DFT results

GGA-PBEsol gives orthorhombic Nb2PdSi2 in Immm a bulk modulus of 209 GPa.
HSE predicts that monoclinic Ga2AlAs2P in Cm (remark: doubtful: it includes the strain energy of another functional's geometry) has an enthalpy of mixing ΔH_mix from the Cmc21 end members Ga2AlP3 and Ga2AlAs3 of 6.508 meV per atom.
HSE12s gives monoclinic Ag2HgGeSSe3 in Cm (+0.5% biaxial strain in the (001) plane) a calculated minimum direct band gap of 0.852 eV.
r²SCAN predicts that hexagonal TaCuGe in P6_3/mmc has a theoretical density of 12.01 g cm⁻³, a nearest-neighbor distance averaged over all atoms of 2.550 angstrom, a lattice parameter a of 4.186 angstrom, a unit-cell edge length c of 5.779 angstrom and an average distance from the Ta site to its 12 nearest neighbors of 2.816 angstrom.
r²SCAN predicts that cubic MgHfZn2 in Fm-3m has a total EPC strength λ of 0.210 and an electron mean free path (EMFP) at 300 K of 15.02 nm.
HSEsol gives PdCu4Sn in F-43m (remark: without LO-TO splitting) a highest Γ-point phonon frequency of 335 cm⁻¹.
modified Tersoff (force field) gives cubic Si (silicon) in Ia-3 (at 8 GPa) an atomic volume of 16.9 Å³/atom. Experimentally, Si (Ia-3) at ambient pressure has a volume of 18.26 Å³/atom (diffraction).
PBE0 gives SnGe3Si6 in I-4m2 (-1% uniaxial strain along [110]) an atomic volume of 22.0 Å³/atom.
HSE gives tetragonal ZrCuGa2 in P4/nmm an elastic stiffness coefficient c33 of 166.4 GPa, an elastic stiffness coefficient c44 of 61.01 GPa, a polycrystalline Poisson's ratio ν (Hill average) of 0.242, a longitudinal acoustic velocity (polycrystalline average) of 5.177 km/s, a speed of sound (shear waves, polycrystal) of 3.021 km/s and a θD from elastic constants of 390.6 K.
HSE gives rhombohedral YIn3Cu4O8 in R-3m (remark: doubtful: it includes the strain energy of another functional's geometry) an enthalpy of mixing ΔH_mix from the R-3m end members YCuO2 and InCuO2 of 18.75 meV per atom.
HSE gives Pt4TiGa3Ge4 in P-43m an atomic volume of 17.6 Å³/atom.
PET-OMat-S+D3(BJ) (machine-learned potential) predicts that monoclinic NbO2F (niobium dioxyfluoride) in Cc (remark: without LO-TO splitting) has a highest Γ-point phonon frequency of 961 cm⁻¹.
HSE gives orthorhombic Al3Ga2PAs4 in Imm2 (at 2 GPa) a calculated bandgap energy of 2.01 eV.
vdW-DF2 gives trigonal TiZrPtSe6 in P312 a CBM effective mass of 1.36 m_0.
GAM predicts that chalcopyrite silver indium sulfide in I-42d (-4.5% biaxial strain in the (001) plane) has an atomic volume of 25.5 Å³/atom. As measured, unstrained AgInS2 (I-42d) has a volume of 24.16 Å³/atom (diffraction).
HSE predicts that BaPdNiGa in R3m has a lowest zone-center optical phonon frequency (negative if imaginary) of 46.80 cm⁻¹.
BLYP gives half-Heusler ZrRhSb a calculated minimum direct band gap of 1.837 eV.
DFT-LDA gives 3R-silver aluminate (+2.4% biaxial strain in the (10-10) plane) a static relative permittivity of 10.7.
r²SCAN predicts that rhombohedral Ag2ZnIn in R3m has a room-temperature resistivity of 9.1 μΩ cm.
GGA-PBEsol predicts that hexagonal CeCuGe in P6_3/mmc (-0.8% biaxial strain in the (0001) plane) has a net magnetic moment μ of 0.31 Bohr magnetons per atom. Measurements on unstrained CeCuGe (P63/mmc) find a saturation moment per atom of 0.4 μB (powder, 4.2 K, magnetization to 35 T extrapolated to zero field).
GGA-PBEsol gives SrIn2P2 in P63/mmc (remark: doubtful) a phonon thermal conductivity perpendicular to the c-axis at 300 K of 8.061 W/(m K).
HSE gives orthorhombic MgZnSSe in Pmm2 (at 2 GPa) a calculated bandgap energy of 3.30 eV.
HSE predicts that rhombohedral Pd3Si2 in R-3m has an atomic volume of 14.3 Å³/atom.
GGA-PBEsol predicts that hexagonal NaAlAsH in P6_3mc has an E_form of -0.41 eV per atom.
DD-RSH-CAM+SOC gives Cs2YbCl4 in I4/mmm a calculated minimum direct band gap of 6.701 eV.
r²SCAN predicts that In3Al2PSb4 in R3m (+2% biaxial strain in the (0001) plane) has a lattice parameter a of 4.527 angstrom, a unit-cell edge length c of 53.69 angstrom, a theoretical density of 4.791 g cm⁻³, a nearest-neighbor distance averaged over all atoms of 2.665 angstrom, a shortest center-to-vertex distance in the P coordination polyhedron of 2.365 angstrom and a longest P bond length in the first coordination shell of 2.708 angstrom.
r2SCAN+SOC predicts that CaLaSi2 in Pmc21 has an atomic volume of 24.8 Å³/atom.
GGA-PBEsol gives rhombohedral Sc2ZrN2 in R-3m a room-temperature resistivity of 22.5 μΩ cm.
GGA-PBEsol gives trigonal Ti6CN5 in P-31m a density of electronic states g(E) within roughly 0.4 eV on either side of the Fermi level of 0.346 states/eV per atom, a GH of 159.8 GPa, a modulus of elasticity (Hill average) of 404.6 GPa, an elastic stiffness coefficient c11 of 567.4 GPa, an elastic stiffness coefficient c12 of 165.1 GPa and an elastic stiffness coefficient c13 of 119.3 GPa.
DFT-LDA predicts that monoclinic NaAgF2 in P2_1/m has an atomic volume of 12.4 Å³/atom.
GGA-PBEsol predicts that rhombohedral MgIn2P2 in R-3m has an elastic stiffness coefficient c33 of 125.1 GPa, an elastic stiffness coefficient c44 of 24.68 GPa, a polycrystalline Poisson's ratio ν (Hill average) of 0.279, a longitudinal acoustic velocity (polycrystalline average) of 4.724 km/s, a speed of sound (shear waves, polycrystal) of 2.617 km/s and a θD from elastic constants of 307.8 K.
AM05 gives tetragonal Ag4SnIn in P4/mmm a calculated bandgap energy of 0.00 eV.